Computed values

1. lutetium scandium nitride LuSc3N4 (No. 215): HSE06 calculated energy gap 3.5 eV
2. ZrTi2Se6 (R-3), +1.5% biaxial strain in the (0001) plane: optB86b-vdW calculated energy gap 0.0 eV
3. iron sulfide FeS (No. 129), -1% strain applied along the [100] axis: HISS calculated energy gap 0.0 eV; vs observed: unstrained FeS (hexagonal troilite, P-62c): band gap = 0.04 eV
4. Fe3InSn2 (P6/mmm): HSE12s (remark: not the ground state) calculated energy gap 0.0 eV
5. KZn2BO3Cl2 (No. 155): PBE0 calculated energy gap 6.3 eV; vs observed: optical gap = 6.39 eV (UV absorption)
6. MgGe2I6 (No. 12): vdW-DF-C09 calculated energy gap 2.3 eV
7. ordered Cs0.5Rb0.5K0.75Na0.25S (No. 42): HSE06 calculated energy gap 3.2 eV
8. lanthanum gold aluminum silicide La3AuAl3Si2 (No. 189): LDA calculated energy gap 0.0 eV
9. W4Ti3 (R3m): HSE06 calculated energy gap 0.0 eV
10. ordered Ga0.8Al0.2Sb (No. 44): HSE06 calculated energy gap 1.0 eV; vs observed: Ga0.8Al0.2Sb (alloy, F-43m): band gap = 0.94 eV (300 K, cast ingot, p-type 8.6e17 to 2.8e18 cm-3, optical)
11. intermetallic ScPtPdIn (No. 216), biaxially strained by -3.6% in the (111) plane: PBEsol+DMFT calculated energy gap 0.0 eV
12. Sc2InYN4 (P4mm): MN12-SX calculated energy gap 1.5 eV
13. AlAsS3Se (No. 1): HSE06 calculated energy gap 2.4 eV
14. PTe (No. 139): HSEsol calculated energy gap 0.0 eV
15. intermetallic YCuIn (No. 189): optB88-vdW calculated energy gap 0.0 eV
16. CaHSCl (No. 186): r²SCAN+rVV10 calculated energy gap 4.5 eV